MoN (space group #156), O_i^{0} defect, simulation box of 36 atoms / r2SCAN / electronic DOS in a window of about ±0.4 eV centered on the Fermi energy 0.503 states/eV per atom
BaCd2P2 (space group #164), Sn_P defect, substitution level 1/12 / PBEsol / calculated width of the largest electronic gap close to EF 0.308 eV / calculated E_gap (HOMO-LUMO) 0.000 eV [lab value: undoped BaCd2P2 (P-3m1): band gap 1.46 eV (powder, photoluminescence)]
MgCdB4H16 (space group Cmm2) / mBJ / directionally averaged hole effective mass (harmonic mean) 2.689 m₀
YScN2, (110)-oriented film, film thickness ~10 Å, {100}-oriented with respect to the parent cubic axes / HSE06 / IP 3.71 eV
IrCoNiSi6 (space group #107), (100) surface, 7.7 Å slab / PBE / electronic DOS in a window of about ±0.2 eV centered on the Fermi energy 0.309 states/eV per atom
zinc-blende GaBi, Bi_i^{0} defect, Ga-rich case, periodic cell with 32 atoms / MACE-MPA-0 (machine-learned potential) / ΔEf 1.65 eV
Pb3SeTe2 (space group #139), (110) surface, 6.3 Å slab / PBE+rVV10L / electron affinity (EA) 3.38 eV
BeZnGe2As2P2 (space group #5) / PBEsol / E_f -0.18 eV per atom
NaMnP (space group #129), (100) surface, 11.1 Å slab / PBEsol / electronic DOS in a window of about ±0.2 eV centered on the Fermi energy 0.557 states/eV per atom / spin polarisation near the Fermi level -41.43 % / largest atomic spin magnetic moment 2.508 Bohr magnetons
TiMoN2 (space group #174) / PBEsol / volume per atom 10.3 Å^3/atom
NiPdPt2Co4O8 (space group #12) / PBE / E_f -0.86 eV per atom
SnTe (space group R-3m), neutral Sn-on-Te antisite, under +0.75% of biaxial strain in the (0001) plane, 32-atom cell, Te-rich / r2SCAN (remark: doubtful: it includes the strain energy of another functional's geometry) / ΔEf 1.89 eV
IrPtSi2 (space group Pmn21), (100) surface, 7.1 Å film / vdW-DF-cx / electronic DOS in a window of about ±0.4 eV centered on the Fermi energy 0.444 states/eV per atom
InVC2 (space group #160), (11-20) surface, 6.8 Å slab / PBEsol / electron affinity (EA) 3.90 eV
Y3ThP8 (space group #6) / PBEsol / density 5.451 g/cc / mean nearest-neighbor separation 2.635 Å / lattice parameter along the a axis 6.535 Å / b 3.629 Å / lattice parameter c 9.591 Å / angle β between the conventional lattice vectors a and c 90.62 °
Cs2SiF6 (space group #225), (110) surface, 6.3 Å slab / HSE06@PBE / calculated bandgap energy 8.52 eV